Simulation summary

Cu2 Sn1 Ti1 in No. 139 (lattice parameters set to TiPd2Sn values) was studied in HSE, where its calculated energy band gap equals 0.00 eV.

Within MACE-MPA-0 (machine-learned potential), Ti2TaNbRu4 in P4/mmm is found to have a volume per atom of 15.2 A^3/atom.

Sb8Te3S9 in Pm was studied in r2SCAN+D3(BJ), where its E_f equals -0.29 eV per atom.

Within rev-vdW-DF2, Ag3 Pt1 in No. 221 is found to have a volume per atom of 16.8 A^3/atom.

Cd2 Pt3 in No. 164 was studied in HSE, where its E_f equals -0.23 eV per atom.

Within r2SCAN0, Ca1 O4 Ru1 in No. 88 is found to have a net magnetization of 0.00 μ_B/atom.

Au5 Ni1 Sn6 in No. 148 was studied in r²SCAN, where its volume per atom equals 21.9 A^3/atom.

Pd1 Pt1 Te10 in No. 2 was studied in DFT-LDA, where its DOS within ~0.4 eV of E_F equals 0.438 states/eV per atom.

D022 VAl3 in I4/mmm (+6.75% shear strain between [100] and [001]) was studied in r2SCAN+rVV10, where its calculated energy band gap equals 0.00 eV.

Ag1 Ga2 Mg6 in No. 189 was studied in optB88-vdW, where its DOS within ~0.2 eV of E_F equals 0.364 states/eV per atom.

Al1 Ge1 Re6 in No. 200 was studied in r2SCAN+rVV10, where its E_f equals 0.25 eV per atom.

In3Al2P3As2 in Imm2 (-2% biaxial strain in the (001) plane) was studied in r2SCANh, where its calculated energy band gap equals 1.78 eV.

Within GGA-PBEsol, Sr2LuBiO6 in C2/m is found to have a volume per atom of 14.4 A^3/atom.

Ag1 K2 O4 Sb1 in No. 82 (-1% equibiaxial strain in (001)) was studied in GGA-PBEsol, where its volume per atom equals 18.0 A^3/atom.

Within SG4, B2 In5 Sb7 in No. 119 (remark: doubtful: it includes the strain energy of another functional's geometry) is found to have an E_f of 0.31 eV per atom.

Within GGA-PBEsol, WMoO6 in R3m (remark: without LO-TO splitting) is found to have an ω_max(Γ) of 1041 1/cm.

Co1 O3 Ti1 in No. 148 was studied in PBEsol+SOC, where its net magnetization equals 0.60 μ_B/atom.

K2 Li2 Se4 Zr1 in No. 21 was studied in PET-OMAD-S (machine-learned potential), where its E_f equals -1.26 eV per atom.

Ti2TaNbCu8 in C2/m (+1% biaxial strain in the (010) plane) was studied in PET-OMAD-S (machine-learned potential) (remark: without LO-TO splitting), where its ω_max(Γ) equals 304 1/cm.

Al1 Ga2 P2 Sb1 in No. 8 (+2% equibiaxial strain in (100)) was studied in GGA-PBEsol, where its E_strain equals 8.402 meV atom⁻¹ and its average of the two in-plane principal stresses (tension taken as positive) equals 2.911 GPa.

In3 Ir2 Ti3 in No. 189 was studied in SevenNet-l3i5 (machine-learned potential), where its Hill-averaged shear modulus G_H equals 26.08 GPa, its Hill-averaged Young's modulus equals 72.66 GPa, its elastic constant C11 equals 155.0 GPa, its elastic constant C12 equals 113.0 GPa, its elastic constant C13 equals 87.70 GPa and its elastic constant C33 equals 138.8 GPa.

Mo2 N4 Ru2 Ti1 V3 in No. 5 was studied in optPBE-vdW, where its E_f equals -0.58 eV per atom.

Sr2CaAl in P4mm was studied in MACE-MPA-0 (machine-learned potential), where its B_0 equals 21 GPa.

Ir1 K1 S2 in No. 160 (uniaxial strain ε = +3% along [0001]) was studied in r²SCAN, where its volume per atom equals 20.6 A^3/atom.

Within SevenNet-0 (machine-learned potential), O2 Sr1 Zn1 in No. 63 is found to have a volume per atom of 14.3 A^3/atom. As measured, O2 Sr1 Zn1 (Pnma) has a volume of 13.90 Å³/atom (diffraction).

MgCd4S2Se3 in R3m was studied in Hartree-Fock, where its calculated lowest direct band-gap energy E_dir equals 7.624 eV.

1T-HfS2 in P-3m1 (+1.5% biaxial strain in the (0001) plane) was studied in r2SCAN+D3(BJ), where its E_strain equals 5.220 meV atom⁻¹ and its average of the two in-plane principal stresses (tension taken as positive) equals 2.570 GPa.

Within BLYP+D3(BJ), Ca1 Ge1 O8 Si1 Sr3 in No. 5 is found to have a volume per atom of 15.2 A^3/atom.

Ca2Al4Se3S5 in P1 was studied in r²SCAN, where its direction-averaged optical dielectric constant equals 4.788 and its directionally averaged long-wavelength refractive index equals 2.188.

Cl6 Na2 Pb1 Sn1 in No. 146 was studied in B3LYP+SOC (remark: without LO-TO splitting), where its ω_max(Γ) equals 236 1/cm.

Ca1 Mo1 Se4 in No. 88 was studied in r²SCAN, where its calculated energy band gap equals 0.29 eV.

Ag1 Al4 Cu1 in No. 123 was studied in LDA (VWN), where its DOS within ~0.2 eV of E_F equals 0.262 states/eV per atom.